Simulation summary

Ge3 Si5 [P-4m2, #115] was studied in r2SCAN meta-GGA (remark: doubtful: it includes the strain energy of another functional's geometry), where its formation energy from the elements equals 0.02 eV/atom. Within PBEsol on HSE06 bands with spin–orbit coupling, rock-salt CaS ((001)-plane biaxial strain: +2.4%) is found to have an electron mobility averaged over all directions at 300 K of 64.66 cm²/Vs, an electron mobility at 300 K averaged over directions in the strained plane of 68.96 cm²/Vs and a mobility of electrons along the normal to the strained plane at T = 300 K of 56.06 cm²/Vs. C1 Cd1 N2 [R-3m, #166] was studied in DFT (PBEsol), where its volume per atom equals 13.1 Å^3/atom. In experiments on it, the volume is 13.10 Å³/atom (diffraction). Within WC, Be1 S2 Zn1 [P-4m2, #115] (remark: doubtful: it includes the strain energy of another functional's geometry) is found to have an alloy formation enthalpy from the F-43m parent compounds ZnS and BeS of 29.47 meV/atom. Ge1 N2 Zn1 [R-3m, #166] ((0001)-plane biaxial strain: +1%) was studied in PBE+U, where its volume per atom equals 9.8 Å^3/atom. When unstrained Ge1 N2 Zn1 (Pna21) is measured, the volume is 11.40 Å³/atom (diffraction). Within MACE-MPA-0 (machine-learned potential), RuRh [P4/mmm] is found to have a volume per atom of 14.1 Å^3/atom. 3C-SiC [F-43m, #216] (uniaxial [110] strain of +2%) was studied in r2SCAN meta-GGA, where its effective mass of electrons equals 0.30 m_0. Experimentally, unstrained SiC (zincblende, F-43m) has an electron mass of 0.31 m_e. TiNbN2 [P-6m2] was studied in PET-OMat-S (machine-learned potential) (remark: without LO-TO splitting), where its highest-frequency Γ mode without LO–TO splitting equals 614 cm⁻¹.